formula  symmetry  system  experiment  functional  remark  cell volume per atom [Å^3/atom]
CoCuAl  I4mm  -  -  RPBE  -  12.4
Sm2AuAgSb4  P-4m2  -  -  DFT (PBEsol)  not the ground state  24.2
KLaTi2O6  P4/mmm  relaxed from orthorhombic Amm2  -  MACE-MPA-0 (machine-learned potential)  -  12.2
B2 CoGa  Pm-3m  -  volume 11.92 Å³/atom (diffraction)  DFT (LDA)  -  11.1
CoPt2NiSi4  Pm  (010) biaxial strain, ε = -3%  -  DFT (r2SCAN)  -  13.0
BiAlO3  I4/mcm  -  -  DFT (LDA)  -  10.5
wurtzite copper(I) chloride  P63mc  -  volume 21.25 Å³/atom (diffraction)  DFT (PBE)  -  20.1
Sr3HfTi2O9  P4/mmm  at 16 GPa  -  DFT (r2SCAN)  -  11.7
BiIn3SeTe5  Cm  -  -  r²SCAN+D3(BJ)-ATM  -  30.9
LiNb4O5F  P4/mmm  -  -  DFT (r2SCAN)  -  12.8
SnGe2O6  C222  -  -  DFT (PBEsol)  -  18.3
Ag2CuSn  P3m1  P = 6 GPa  -  MACE-MPA-0 (machine-learned potential)  -  17.6
InGaSeTe  Fmmm  -  -  DFT (PBE)  -  29.3
In4AlBPAs5  Cm  -  -  PBEsol+D3(BJ)  -  23.6
HfTi3Si3Ge  Pm  -  -  PET-OMAD-S (machine-learned potential)  -  15.4
WMo3Te8  P-6m2  +1% uniaxial strain along [0001]  -  rev-vdW-DF2  -  25.6
mercury sulfide  P63mc  (10-10) biaxial strain, ε = -1%  unstrained HgS (F-43m): volume 25.05 Å³/atom (diffraction)  Stillinger-Weber (force field)  -  24.9
CdHg5S6  Pm  -  -  Stillinger-Weber (force field)  -  25.1
La2Y2Si3  P-6m2  P = 3 GPa  -  PET-OMAD-S (machine-learned potential)  -  29.0
Ga3InP3Sb  Pmm2  -  -  PET-OMAD-S (machine-learned potential)  -  23.2
Sr2TiN2F2  I4/mmm  P = 10 GPa  -  CHGNet 0.3.0 (machine-learned potential)  -  13.8
rock-salt AgF  Fm-3m  -  volume 14.89 Å³/atom (diffraction)  PET-MAD-S 1.6 (machine-learned potential)  -  14.9
ScZn3B  Pm-3m  -  -  PET-MAD-S 1.6 (machine-learned potential)  -  14.5
Co8Ge5Si3  R3  P = 6 GPa  -  DFT (PBE)  -  11.5
CdZnTe2  P3m1  -  -  Stillinger-Weber (force field)  -  31.0
ZrVTe8  P422  -0.5% uniaxial strain along [110]  -  DFT (PBEsol)  -  28.4
NaBiHf2O6  Fm-3m  -  -  SevenNet-l3i5 (machine-learned potential)  -  13.9
Tl2InGaSe4  I-42m  +1.5% uniaxial strain along [001]  -  SevenNet-0 (machine-learned potential)  -  29.0
Pb2HfTiO6  P4/mmm  at 6 GPa  -  SevenNet-0 (machine-learned potential)  -  13.1
MgCdPb2O4  P4mm  -  -  PET-OMat-S (machine-learned potential)  -  17.8
hafnium oxide  P42/nmc  -  HfO2 (P21/c): volume 11.53 Å³/atom (diffraction)  PW91  -  11.3
NaCoZr2F11  C2/m  -2% uniaxial strain along [010]  unstrained NaCoZr2F11 (C2/m): volume 13.98 Å³/atom (293 K, diffraction)  DFT (PBEsol)  -  14.0